Computed values

| crystal | symmetry | system | theory | remark | formation energy per atom [eV atom⁻¹] | measured |
|---|---|---|---|---|---|---|
| HfSc5Ru8In2 | P2/m | - | HSE | - | -0.64 | - |
| Ti₅W | Cmmm, No. 65 | - | r²SCAN | - | 0.04 | - |
| ordered PbS₀.₆Te₀.₄ | R3̄m, No. 166 | - | MACE-MPA-0 (machine-learned potential) | - | -0.48 | - |
| GaBNP | C2/m, No. 12 | - | SevenNet-l3i5+D3(BJ) (machine-learned potential) | - | -0.34 | - |
| ordered Hf₀.₇₅Ti₀.₂₅P | P3m1, No. 156 | - | GGA-PBEsol | - | -1.35 | - |
| YFe4As2 | P42/mnm | - | r²SCAN | doubtful | -0.46 | - |
| Nb2Co3Al | P63/mmc | - | HSE | - | 0.06 | - |
| ThNAt | P4/nmm, No. 129 | two-dimensional (2D) nanosheet, 1-layer slab | PET-MAD-S 1.6+D3(BJ) (machine-learned potential) | - | -1.97 | - |
| Hf₂ZrPd₄As₄ | I4̄2m, No. 121 | - | r2SCAN+rVV10 | - | -0.76 | - |
| Ir₄Pt₂Al₃Co₃ | I4/mmm, No. 139 | - | GGA-PBEsol | - | -0.41 | - |
| Zr₂TiS₄Se₂ | Cm, No. 8 | - | rev-vdW-DF2 | - | -1.50 | - |
| MgZn₅Se₄Te₂ | P31m, No. 157 | - | GGA-PBEsol | - | -0.65 | - |
| ordered Zn₂Si₀.₅Ge₀.₅Se₄ | I4̄, No. 82 | - | GGA-PBEsol | - | -0.41 | - |
| MoRu2Co | P-6m2 | - | PET-OMat-S (machine-learned potential) | - | 0.12 | - |
| Hf2TaMoSi2 | Pmn21 | - | r²SCAN | - | -0.78 | - |
| YScIr | Pnma, No. 62 | - | MACE-MPA-0 (machine-learned potential) | doubtful: it relaxed to a cell whose proportions differ from the given one's by over 8% | -0.79 | - |
| Mo₂BC | Cmcm, No. 63 | - | MACE-MPA-0 (machine-learned potential) | - | -0.28 | - |
| CuInS₂ | Pnma, No. 62 | - | PBEsol+D3 | doubtful: it includes the strain energy of another functional's geometry | -0.51 | CuInS2 (I-42d): formation enthalpy = -222 kJ/mol (give or take 0.034, from 902 to 1,110 K, by Knudsen-cell mass spectrometry) |
| Mn₃PtS₈ | R3̄m, No. 166 | two-dimensional (2D) nanosheet, 1-layer slab | rVV10 | - | -0.53 | - |
| CaMgLa₂ | P4mm, No. 99 | - | BEEF-vdW | doubtful: it includes the strain energy of another functional's geometry | -0.02 | - |
| MoRh₃Al₂ | P4/mmm, No. 123 | - | MACE-MPA-0 (machine-learned potential) | - | -0.76 | - |
| SbNbO₄ | C2/c, No. 15 | - | MACE-MPA-0 (machine-learned potential) | - | -2.14 | - |
| Sn₃S₄Se₂ | C2/m, No. 12 | - | PBEsol+D3(BJ) | doubtful: it includes the strain energy of another functional's geometry | -0.51 | - |
| SrPtSbAs | Amm2, No. 38 | - | GGA-PBEsol | - | -0.78 | - |